{"formula": "ZrPbSi3Ge5", "sg": "No. 1", "xc": "PBEsol", "volume [Å³ per atom]": 21.0}
{"formula": "Mo3Sb2", "sg": "No. 166", "xc": "PBE", "volume [Å³ per atom]": 19.8}
{"formula": "ordered In0.5Ga0.5As0.5Sb0.5", "sg": "No. 160", "xc": "PET-MAD-S 1.6 (machine-learned potential)", "volume [Å³ per atom]": 28.6}
{"formula": "scandium tantalate (ScTaO4)", "sg": "No. 7", "case": "+1% biaxial strain parallel to (010)", "xc": "PBEsol", "volume [Å³ per atom]": 10.9}
{"formula": "ordered HfSi0.875Ge0.125", "sg": "No. 12", "xc": "PET-MAD-S 1.6 (machine-learned potential)", "remark": "doubtful: it relaxed to a cell whose proportions differ from the given one's by over 8%", "volume [Å³ per atom]": 17.8}
{"formula": "ordered Ga0.25Al0.75As", "sg": "No. 38", "case": "[100] axis strained uniaxially by +1.5%", "xc": "r2SCAN+D3(BJ)-ATM", "volume [Å³ per atom]": 22.8}
{"formula": "SnGeSi2O8", "sg": "C2", "case": "+1.2% biaxial strain in the (100) plane", "xc": "PBE", "volume [Å³ per atom]": 16.5}
{"formula": "Sn2PbSi", "sg": "Pmm2", "case": "-0.75% biaxial strain in the (001) plane", "xc": "LDA", "volume [Å³ per atom]": 29.9}
{"formula": "zinc-blende gallium(III) nitride", "sg": "No. 216", "case": "+2% biaxial strain parallel to (110)", "xc": "Stillinger-Weber (force field)", "volume [Å³ per atom]": 11.8, "expt.": "unstrained GaN (P63mc): volume = 11.52 Å³/atom (diffraction)"}
{"formula": "TmCo3Ge", "sg": "No. 129", "xc": "PBE", "volume [Å³ per atom]": 15.0}
{"formula": "AuAg9InSn", "sg": "Pm", "xc": "MACE-MPA-0 (machine-learned potential)", "volume [Å³ per atom]": 18.8}
{"formula": "Ru2RhNiAl4", "sg": "R-3m", "xc": "LDA", "volume [Å³ per atom]": 12.5}
{"formula": "SmV4Ni3O12", "sg": "C2/m", "xc": "PBE+U", "volume [Å³ per atom]": 10.4}
{"formula": "beta-tin silicon", "case": "[110] axis strained uniaxially by +4.5%", "xc": "GFN1-xTB (tight binding)", "volume [Å³ per atom]": 17.3, "expt.": "unstrained Si (Fd-3m): volume = 20.02 Å³/atom (300 K, diffraction)"}
{"formula": "ordered In0.25Ga0.5Al0.25Sb", "sg": "No. 1", "case": "P1 ordering, 60% unlike pairs", "xc": "PBE", "volume [Å³ per atom]": 31.7}
{"formula": "CSi2", "sg": "No. 164", "xc": "GFN1-xTB (tight binding)", "volume [Å³ per atom]": 16.0}
{"formula": "chromium(VI) oxide (CrO3)", "sg": "No. 40", "case": "[100] axis strained uniaxially by +1%", "xc": "r2SCAN+D3(BJ)", "volume [Å³ per atom]": 14.0, "expt.": "unstrained CrO3 (Ama2): volume = 14.71 Å³/atom (diffraction)"}
{"formula": "hcp rhodium metal", "xc": "PBE", "volume [Å³ per atom]": 14.1, "expt.": "Rh (Fm-3m): volume = 13.75 Å³/atom (diffraction)"}
{"formula": "Ti6NbN7", "sg": "No. 166", "case": "[0001] axis strained uniaxially by -1.5%", "xc": "PET-MAD-S 1.6 (machine-learned potential)", "volume [Å³ per atom]": 9.7}
{"formula": "β-manganese dioxide", "xc": "PBEsol", "volume [Å³ per atom]": 9.0, "expt.": "volume = 9.21 Å³/atom (diffraction)"}
{"formula": "ordered Ga0.5Al0.5As0.5Sb0.5", "sg": "No. 156", "xc": "r2SCAN", "volume [Å³ per atom]": 25.8}
{"formula": "Pd2V4O9F2", "sg": "C2/m", "xc": "PBE+U", "volume [Å³ per atom]": 12.1}
{"formula": "AlTaO4", "sg": "C2/m", "xc": "WC", "volume [Å³ per atom]": 11.8, "expt.": "volume = 11.73 Å³/atom (diffraction)"}
{"formula": "CuAlCr4S8", "sg": "No. 216", "case": "-1.5% biaxial strain parallel to (001)", "xc": "CHGNet 0.3.0 (machine-learned potential)", "volume [Å³ per atom]": 17.4}